Formula, Space group, Case, Functional, Remark, Result, experiment
monoclinic Li2HfO3 (010) surface, C2/c, 4.5 Å film, HSE06@PBE, -, E_vac − E_VBM 5.92 eV, -
Rb2Pd3Se4, Fddd, -, r2SCAN meta-GGA, -, formation energy per atom -0.84 eV/atom, -
monoclinic ordered In0.375Ga0.375Al0.25N, Cm, -, HSE06 hybrid DFT, -, computed largest spacing between adjacent energy levels near the Fermi level 1.884 eV; computed electronic gap between occupied and empty levels 1.884 eV, -
WP2, Cmc21, -, DFT (PBEsol), -, unit-cell parameter a 3.148 Å; lattice constant b 11.14 Å; c lattice constant 4.954 Å, "a = 3.164, c = 4.98 Å (orthorhombic Cmc2_1, powder X-ray diffraction, on the paper's own axes)"
tetragonal ordered Sn0.25Si0.25Ge0.5, P-4m2, "In_Sn, 1 in 8", DFT-LDA, doubtful, substitution energy 0.22 eV, -
SrSiO3, Pm-3m, "neutral O vacancy, 40-atom cell", PBE0@PBE, -, computed largest spacing between adjacent energy levels near the Fermi level 2.799 eV; computed electronic gap between occupied and empty levels 2.799 eV, -
rutile TiO2 (100) surface, P42/mnm, 9.3 Å film, DFT (PBE), -, E_vac − E_VBM 7.68 eV, TiO2 (P42/mnm): ionisation energy 8.2 eV ((110) face)
ordered ZrNCl0.75I0.25, -, 2D sheet, r2SCAN meta-GGA, doubtful, E_vac − E_VBM 6.85 eV, -
MoAlB MAB phase, -, "neutral Al_B, 30-atom cell", DFT (PBEsol), -, DOS within ~0.4 eV of EF 0.221 states/eV per atom, -
trigonal HfZrTiN3, P3m1, -, PET-MAD-S 1.6 (machine-learned potential), -, isotropic shear modulus μ (Hill approximation) 139.1 GPa; aggregate Young's modulus Y (VRH) 345.5 GPa; C11 392.9 GPa; C12 116.0 GPa; C13 154.9 GPa; C33 368.4 GPa, -
CaZrCo4Si4, C2/m, "(010) surface, 7.6 Å film", r2SCAN meta-GGA, -, electron work function 4.28 eV, -
6R-TaSe2, -, "2D sheet, 2 layers", PBE+D3(BJ), -, DOS within ~0.2 eV of EF 0.687 states/eV per atom, -
orthorhombic Fe2CoAu (110) surface, Pmmm, 6.4 Å film, EAM (force field), -, surface energy σ 1.44 J/m2, -
tetragonal Ag6ZnIn, P4/mmm, -, DFT (PBE), -, unit-cell parameter a 4.174 Å; c lattice constant 8.283 Å, -
zinc-blende GaN, F-43m, "(110) surface, 6.4 Å film", PBEsol+D3, -, E_vac − E_VBM 5.77 eV, GaN (P63mc): ionisation energy 7.5 eV (p-type; sum of electron affinity and band gap)
tetragonal SnCdSe2, P4/mmm, "In_Cd, 1 in 8", PET-OMat-S (machine-learned potential), -, substitution energy -0.01 eV, -
tetragonal Fe2Co3Ni3, P-4m2, "Pd_Ni (next to 4 Co, 4 Fe and 4 Ni), 16.7% Pd", DFT-LDA, -, DOS within ~0.4 eV of EF 1.039 states/eV per atom; spin polarization near the Fermi level -31.89 %; net spin magnetic moment per cell 22.68 μ_B; maximum site-projected spin moment 2.670 μ_B, -
trigonal PtSeTe (11-20) surface, P3m1, 5.9 Å film, DFT (PBE), -, electron work function 5.05 eV, -
Sn4S5Se3, R3m, -, PBEsol+D3(BJ), -, computed largest spacing between adjacent energy levels near the Fermi level 0.596 eV; computed electronic gap between occupied and empty levels 0.596 eV, "SnS1.25Se0.75 (alloy, P-3m1): optical gap 1.71 eV (300 K, piezoreflectance)"
trigonal ordered InSe0.5S0.5, P3m1, "2D sheet, 3 layers", revPBE+D3(BJ), doubtful, E_vac − E_VBM 5.61 eV, -
breithauptite (NiSb), -, "(11-20)-oriented surface, 5.9 Å film", DFT (PBEsol), -, electron work function 4.62 eV, -
AgLiS, Cmcm, -, DFT-LDA, -, cell volume per atom 17.3 Å3/atom, -
tetragonal CuSnAs2, I-42d, -, MACE-MPA-0 (machine-learned potential), -, isotropic shear modulus μ (Hill approximation) 20.22 GPa; aggregate Young's modulus Y (VRH) 54.55 GPa; C11 77.18 GPa; C12 51.04 GPa; C13 51.42 GPa; C33 78.58 GPa, -
ilmenite-type LiTaO3, -, "neutral Vac_Ta, 40-atom cell", DFT (PBEsol), "doubtful: the moment doesn't fit the electron count, so bands are partly filled on this k-mesh", computed largest spacing between adjacent energy levels near the Fermi level 3.208 eV; computed electronic gap between occupied and empty levels 0.000 eV, "undoped LiTaO3 (R3c): band gap 4.8 eV (powder, UV-vis diffuse reflectance)"
tetragonal LaPtGe (110) surface, I41md, 7.5 Å film, DFT (PBEsol), -, DOS within ~0.2 eV of EF 0.734 states/eV per atom, -
tetragonal Zn2CdF2Br4, I4/mmm, -, PET-MAD-S 1.6 (machine-learned potential), -, C44 7.91 GPa; maximum phonon frequency at Γ (simulation cell) 537.6 1/cm; VRH Poisson's ratio 0.324; aggregate compressional wave velocity VP 3.637 km/s; transverse sound velocity vt of the polycrystalline aggregate 1.857 km/s; elastic-constant Debye temperature TD 213.3 K, -
cubic ZrGe (001) surface, Fm-3m, 21.6 Å film, DFT-LDA, doubtful: it includes the strain energy of another functional's geometry, surface energy σ 1.18 J/m2, -
CaRh2O4, Fd-3m, "F substituting for O, 6.25% F", DFT (PBE), -, ⟨d⟩ from the doped site to its 4 NNs 2.421 Å; per-atom volume change ΔV/V0 -0.142 %, -
hexagonal MnNbC2 (10-10) surface, P63/mmc, 9.8 Å film, MACE-MPA-0 (machine-learned potential), -, surface energy σ 1.07 J/m2, -
rhombohedral MnSe, R-3m, "P_Se, 1 in 14", DFT (PBEsol), doubtful, net spin magnetic moment per cell 0.001 μ_B; maximum site-projected spin moment 3.918 μ_B, -
trigonal ordered Hf0.25Zr0.75Se2, P-3m1, "2D sheet, 3 layers", r²SCAN+rVV10, -, E_vac − E_CBM 5.30 eV, -
BaZnAsF, P4/nmm, "(100) surface, 6.3 Å film", HSE06@PBE, -, E_vac − E_CBM 2.63 eV, -